According to DFT (PBEsol), PbZrO₃ in #99 (constrained to the PbTiO₃ lattice) has a bulk modulus K of 218 GPa. In the lab, unstrained PbZrO3 (orthorhombic perovskite, Pbam) shows a bulk modulus of 154 GPa.

According to PET-OMAD-S (machine-learned potential), GaAl₂N₃ in #156 (ε_biax = +1% in the (0001) plane) has a total energy per atom referenced to zero strain of 2.844 meV/atom and an average in-plane normal stress (+ tensile, − compressive) of 4.155 GPa.

At the DFT (PBEsol) level, a nanosheet of WSeTe shows a DOS within ~0.2 eV of EF of 0.259 states/eV per atom.

According to PBE+D4, As2Te3 in C2/m has a bulk modulus K of 35 GPa. In experiments on it, the bulk modulus is 24 GPa (powder, high-pressure X-ray diffraction).

According to MACE-MPA-0 (machine-learned potential), CdZn₃S₂Se₂ in #160 ((11-20)-plane biaxial strain: +2.4%, cell clamped out of plane) has a total energy per atom referenced to zero strain of 10.67 meV/atom and an average in-plane normal stress (+ tensile, − compressive) of 2.871 GPa.

At the LAK level, CsBaBr₃ in #62 shows an orientationally averaged effective hole mass (harmonic average) of 1.842 m_0.

According to DFT (PBEsol), HfTiVN₃ in #107 ((001)-plane biaxial strain: +2.4%, cell clamped out of plane) has a DOS within ~0.2 eV of EF of 0.581 states/eV per atom, a total energy per atom referenced to zero strain of 25.41 meV/atom and an average in-plane normal stress (+ tensile, − compressive) of 16.25 GPa.

At the DFT (PBE) level, CaF2-type NiSi₂ shows a DOS within ~0.2 eV of EF of 0.294 states/eV per atom and an average vF of 6.626 10⁵ m/s.

According to hybrid DFT (HSE06), a nanosheet of TiBr₂ has a calculated lowest direct band-gap energy E_dir of 0.919 eV.

According to DFT (PBE), SnSiO4 in P2 (-1.6% biaxial strain in the (100) plane) has a calculated Eg of 2.1 eV.

According to r²SCAN+rVV10, HfZr₃N₄ in #164 (P = 12 GPa) has a mean atomic volume of 11 Å³/atom.

According to mBJ, Li2HfWO6 in R3 has an orientationally averaged effective hole mass (harmonic average) of 2.857 m_0.

At the DFT (PBE) level, AuCo9In2 in Cmmm (at 6 GPa) shows a mean atomic volume of 13 Å³/atom.

According to DFT (PBE), WMo₃N₂ in #44 has a DOS within ~0.2 eV of EF of 0.546 states/eV per atom.

According to rev-vdW-DF2, Si₂C₃ in #160 (P = 1.5 GPa) has a mean atomic volume of 10 Å³/atom.

At the MACE-MPA-0 (machine-learned potential) level, In3Al3P5As in Pmm2 shows a lowest optical-branch frequency at the BZ center (negative for an imaginary mode) of 53.84 cm^-1.